How well do first-principles methods describe ScAg2 (I4/mmm)?

Melting point: calculated: GGA-PBEsol 1461 K | lab: 1450 K (polycrystal, DTA on heating); 1428 K
Lattice constant a: calculated: B3LYP 3.606 Å; rev-vdW-DF2 3.534 Å; MS2 3.511 Å; PBE0 3.543 Å; RPBE 3.611 Å; r²SCANh 3.529 Å; BLYP 3.647 Å; GGA-PBE 3.566 Å; revPBE+D3 3.479 Å; r2SCAN meta-GGA 3.532 Å; DFT-LDA 3.463 Å; GGA-PBEsol 3.503 Å; PBE+D3 3.505 Å; HSE06 hybrid DFT 3.545 Å | lab: 3.519 Å (MoSi2 type)
Lattice constant c: calculated: DFT-LDA 8.675 Å; vdW-DF3-opt2 8.86 Å; r2SCAN meta-GGA 8.924 Å; PBE+D3 8.838 Å; SCAN 8.868 Å; B3LYP 9.026 Å; HSE06 hybrid DFT 8.929 Å; vdW-DF2 9.165 Å; BEEF-vdW 9.074 Å; r²SCANh 8.926 Å; GGA-PBE 8.974 Å; GGA-PBEsol 8.805 Å; PBE0 8.978 Å; vdW-DF-cx 8.829 Å | lab: 8.992 Å (MoSi2 type)